First-principles data

AlZn2YMg [I-4m2, no. 119]
functional: PET-OMat-S (machine-learned potential)
volume: 19.8 Å³ per atom

Ni5AuPd2 [Cmmm]
functional: r²SCAN
average distance d_avg from Au to the 12 nearest atoms: 2.652 Å

CdAsP [I212121, no. 24]
functional: HSEsol
theoretical smallest valence-to-conduction band gap at the same k-point: 1.675 eV

W3Ti5 [Cmmm, no. 65]
functional: GGA-PBEsol
volume: 15.7 Å³ per atom

YAgSSe [Cmm2], +2.25% uniaxial strain along [010], other dimensions held
functional: r2SCANh
theoretical smallest valence-to-conduction band gap at the same k-point: 1.895 eV

Ru5Ni [P-6m2], at 10 GPa
functional: PET-OMat-S (machine-learned potential)
volume: 12.9 Å³ per atom

Ti6CuPd [Pm-3]
functional: GGA-PBEsol
bulk modulus B: 140 GPa

BeCd2Hg2Te5 [P1]
functional: M08-HX
theoretical energy band gap: 3.59 eV

cinnabar-type HgTe, applied [11-20]–[0001] shear of +3.6%
functional: r2SCAN0
theoretical energy band gap: 2.07 eV
experimental value: unstrained HgTe (zincblende, F-43m): band gap = 0.0 eV (298 K, zero-gap, direct)

Li4K2AsSb [Pmm2, no. 25]
functional: PBEsol+D3(BJ)
electron effective mass m*: 0.26 m_e

KCa4Sb3 [P4/mmm]
functional: HSE
elastic stiffness coefficient c44: -6.49 GPa

ZnMgSe2 [R-3m, no. 166]
functional: PET-MAD-S 1.6 (machine-learned potential)
volume: 19.7 Å³ per atom

TaAs2 [P-1, no. 2]
functional: GGA-PBEsol
G_H: 104.3 GPa
Hill Young's modulus E_H: 253.0 GPa
Poisson's ratio (Hill): 0.213
v_L (polycrystal): 5.258 km s⁻¹
polycrystalline transverse sound velocity: 3.174 km s⁻¹
θ_D from the mean sound velocity: 401.0 K

Nowotny–Juza ZnLiP, -2% isotropic strain within the (111) plane
functional: r²SCAN
volume: 15.0 Å³ per atom
experimental value: unstrained ZnLiP (F-43m): volume = 16.08 Å³/atom (diffraction)

IrPTe [P213]
functional: r2SCAN+D3(BJ)-ATM
total (electronic + ionic) dielectric constant: 20.4

A-type La2O3
functional: r²SCAN
remark: without LO-TO splitting
highest Γ-point phonon frequency: 442 cm^-1
experimental value: highest zone-centre phonon = 408 cm⁻¹ (single crystal, Raman spectroscopy)